Computed values

compound; symmetry; case; theory; remark; result; measured
CsKCl2; P21/m; neutral antisite Cs on the K sublattice, 32-atom cell, from the pure elements; LAK; doubtful: it includes the strain energy of another functional's geometry; formation energy 0.5 eV; -
YScTaNbO8; P2; -; MACE-MPA-0 (machine-learned potential); -; volume 13 Å³/atom; -
TiPtSi2; Pmn21; (010) surface, 11.2 Å film; PET-OMat-S (machine-learned potential); -; surface energy 1.5 J/m2; -
chalcopyrite BeSnAs2; -; (110) surface, 4.0 Å film; PBEsol+D3(BJ); -; electron affinity 4.4 eV; -
smithsonite (ZnCO3); -; neutral vacancy on the C sublattice, 40-atom cell, from the pure elements; GGA-PBEsol; -; formation energy 9.8 eV; -
CuCrSe2; R3m; (11-20) surface, 5.5 Å film; r²SCAN; -; magnetic moment 0.8 μB/atom; -
InGaPSb; P3m1; Si substituting for P, under -2.4% of biaxial strain in the (0001) plane (on the ordered crystal's own axes), 25% Si; GGA-PBE; -; calculated gap between filled and empty levels 0.000 eV; -
HgGeSe2; Pmn21; (100) surface, 7.8 Å film; r²SCAN; -; electron affinity 5.1 eV; -
rutile-type SiO2; -; (110) surface, 12.0 Å film; GGA-PBE; -; electron affinity 4.0 eV; SiO2 (amorphous): electron affinity = 0.9 eV (300 K, approximate)
W5S6Se4; Cm; sheet, 1 layer; PET-OMAD-S+D3(BJ) (machine-learned potential); -; formation energy -0.7 eV/atom; -
ZrTiO4; P2/c; (001) surface, 10.2 Å film; GGA-PBEsol; -; electron affinity 3.8 eV; -
AgSe; F-43m; (110) surface, 8.3 Å film; GGA-PBEsol; -; work function 5.7 eV; -
SnGeHf2O8; Cmm2; neutral vacancy on the O sublattice (site 3 of 4), 24-atom cell, from the pure elements; GGA-PBE; -; formation energy 4.0 eV; -
ThBi2; P4/nmm; (100) surface, 4.5 Å film; GGA-PBEsol; -; work function 4.7 eV; -
Au3NbSe3S; R3m; -; GGA-PBE; -; "lattice constant a 8.514 Å; lattice constant c 10.75 Å"; -
rock-salt YS; Fm-3m; (001) surface, 8.3 Å film; r2SCAN+rVV10; -; density of states within about 0.2 eV of the Fermi level 0.315 states/eV per atom; -
TiTaAl6; P4/mmm; substitutional vanadium impurity at the Ti site, under +1% of biaxial strain in the (001) plane, 1 in 4; PET-OMAD-S (machine-learned potential); -; substitution energy 0.7 eV; -
PbMnI4; R-3m; substitutional Br impurity at the I site (next to 3 Mn), 1 in 16; DFT-LDA; doubtful: it includes the strain energy of another functional's geometry; substitution energy -0.3 eV; -
Ge; -; (110) surface, 6.0 Å film, hydrogen-capped; GGA-PBE; -; surface energy relative to the bulk and H2 molecules 0.371 J/m²; -
In3Ga2As5; Imm2; (100) surface, 6.3 Å film; GGA-PBEsol; -; electron affinity 4.6 eV; -
La2Hf2O7 pyrochlore; -; -; GGA-PBEsol; -; "lattice constant a 10.69 Å; density 8.130 g/cm³; mean distance to the nearest neighbour 2.142 Å; mean distance from Hf to its 6 nearest neighbours 2.077 Å"; a = 10.773 Å (cubic pyrochlore, 300 K, powder XRD Rietveld), density = 7.84 g/cm³ (pyrochlore)
Bi2Sb2STe5; Pm; 2D slab, 3 layers; MACE-MPA-0+D3(BJ) (machine-learned potential); -; cleavage energy 0.4 J/m2; -
TiTaO4; I41md; (110) surface, 9.5 Å film; r²SCAN; doubtful: it includes the strain energy of another functional's geometry; surface energy 1.1 J/m2; -
AlInGaAs3; Cc; -; MACE-MPA-0 (machine-learned potential); -; formation energy -0.3 eV/atom; -